Calculations on trigonal La8Mg2P3S6 (P-3m1, trigonal) with r2SCAN+rVV10, for the best-conducting or the mean polarisation (remark: above a zero of ε1 at 1.50 eV that is too damped to count) yield an energy of the first plasmon for the polarisation of highest conductivity or averaged over polarisations of 12.32 eV.
With a thermal average over PBEsol's bands (fitted to HSE06's, with spin-orbit coupling), we obtain for tetragonal ZnAl2SnAs4 (I-42m, tetragonal) (carriers: electrons) a HSE06 conductivity effective mass of electrons of 0.187 m₀.
Calculations on orthorhombic VMn2Co3Ge2Si (Amm2, orthorhombic) with GGA-PBEsol yield a ρ_el-ph (T = 300 K, lowest-resistivity direction) of 81.15 micro-ohm cm, an average phonon-limited current spin polarization of 13 %, a magnitude of the mean spin polarization P of the phonon-limited conductivity of 13 % and a maximum current spin polarization in any direction (electron–phonon scattering only) of 63 %.
With r²SCAN, we obtain for orthorhombic MnTiO4 (Cmmm, orthorhombic) an average volume per atom of 10 Å3/atom.
Calculations on Cs4Hg3Zn3Si2Se12 (C2/c) with r²SCAN yield a mass density of 5.23 g/cm³, a signed distance to the hull of all other phases (positive above) of 21 meV/atom and an E_coh of 2.86 eV per atom.
Calculations on orthorhombic CuCl2 (Pbam, orthorhombic) with r2SCAN+rVV10 yield a wavenumber of the most intense infrared absorption band of 281 1/cm, an integrated intensity of the strongest infrared band of 173 km/mol per formula unit, a total IR intensity per unit volume of 4.05 km/mol per Å³, a strength of the most intense infrared absorption line normalised to the summed strength of all lines of 66 % and a highest Γ-point phonon frequency without LO–TO splitting of 326 1/cm.
With r²SCAN, we obtain for B1 InN a phonon thermal conductivity κ_ph in the direction where it is highest, from the Boltzmann equation with r2SCAN at room temperature of 14.48 W/m·K.
Calculations on CuV3O8 (P-1) with GGA-PBEsol yield an average volume per atom of 12 Å3/atom.
Calculations on Zr4AlN2 (Cmcm) with phonons alone in r2SCAN, at 300 K yield an electron mean free path λ (300 K) of 5.5 nm and a ρ_ph(300 K) of 41.13 micro-ohm cm.
Calculations on Zr3TaC4 (Cmmm) with r²SCAN yield a spin polarization of the current (negative for minority spin) of 0.00 %, an ω_p,min over all directions of 5.20 eV, a max. eigenvalue of the ω_p tensor of 5.26 eV, a product of bulk resistivity and electron mean free path of 14.9 10⁻¹⁶ Ω m², a ρ × λ (best axis) of 14.6 10⁻¹⁶ Ω m² and a highest ρλ among the transport axes of 15.0 10⁻¹⁶ Ω m².
With r²SCAN, we obtain for orthorhombic Lu3ZrN4 (Cmmm, orthorhombic) an rms electron velocity at the Fermi level of 9.42 10⁵ m/s, a Drude plasma frequency for E ∥ a of 5.11 eV, a plasma frequency ω_p along b of 4.88 eV and a Drude plasma frequency for E ∥ c of 5.15 eV.
Calculations on tetragonal La5Ru4P4O6 (I4/mmm, tetragonal) with r²SCAN yield an average volume per atom of 18 Å3/atom.
Calculations on the (-221) surface of Sc7Ti2TaN10 (P-1) with r²SCAN yield a work function Φ of 2.2 eV.
With revTPSS, we obtain for HfZrAu6 (Pmm2) an average volume per atom of 18 Å3/atom.
Calculations on chalcopyrite CuBSe2 with HSE yield an average volume per atom of 17 Å3/atom.
Calculations on La6Al14Sn18Ge2Sb19 (P-3m1) with GGA-PBEsol yield a net magnetic moment μ of 0.0 μ_B/atom.
With r²SCAN, we obtain for orthorhombic ReFeB (Pnma, orthorhombic) a bulk modulus B of 291 GPa.
Calculations on monoclinic Ba2BiAlTe3Se2 (P21/c, monoclinic) with r²SCAN yield a formation energy of -1.3 eV per atom.
With r²SCAN, we obtain for the (111) surface of BaOs2Si2 (Pnma) a surface energy γ of 1.0 J/m2.
Calculations on La2CuScO6 (P21/c) with r2SCAN+U yield a theoretical energy gap of 1.5 eV.
Calculations on rhombohedral Ca2Pt3O8 (R-3m, rhombohedral) with r2SCAN, at 300 K with vibrations yield a vibrationally corrected r²SCAN volume at room temperature of 13.33 Å3/atom. As measured, Ca2Pt3O8 (R-3m) has a volume of 13.13 Å³/atom (diffraction).
Calculations on BaLa2Sc2Ru2As2O5 (I4/mmm) with isotropic Eliashberg theory in r2SCAN yield an isotropic Eliashberg T_c of 4.0 K.
With r²SCAN, we obtain for tetragonal FeNi2Pt(001) surface (P42/mmc, tetragonal) a surface energy γ of 2.4 J/m2.
With r²SCAN, we obtain for tetragonal SmPd4Au4 (I4/mmm, tetragonal) a minimum over directions of the r2SCAN phonon-limited resistivity ρ at room temperature of 6.86 micro-ohm cm, a ratio of the largest to the smallest principal resistivity calculated with r2SCAN of 1.04, a r2SCAN electron-phonon resistivity at 77 K in the Ziman approximation of 1.40 micro-ohm cm, a phonon-limited (1/ρ)(dρ/dT) at room temperature from r2SCAN of 0.347 % per K, a Drude relaxation time at room temperature (r2SCAN) of 29.9 fs and a ħω_p (r²SCAN) of 4.82 eV.